Computed values

Formula, Symmetry, Case, Theory, Remark, Result, observed
GeO8Zr3, I-42m, -, rigid-ion Morse (force field), -, volume 11.1 Å³/atom, volume = 10.91 Å³/atom (diffraction)
GeO4Sn, Cmmm, "neutral fluorine interstitial defect (F(i)), 24 atoms per supercell, pure elements as reference", SevenNet-l3i5 (machine-learned potential), -, formation energy 1.31 eV, -
Al4CuTi, P4/nmm, -, PET-OMAD-S (machine-learned potential), without LO-TO splitting, highest zone-center phonon 352 cm-1, -
Al4AsSb3, Cm, "neutral antisite antimony on the arsenic sublattice (Sb(As)), 32 atoms per supercell, pure elements as reference", revTPSS, doubtful: it includes the strain energy of another functional's geometry, formation energy 0.61 eV, -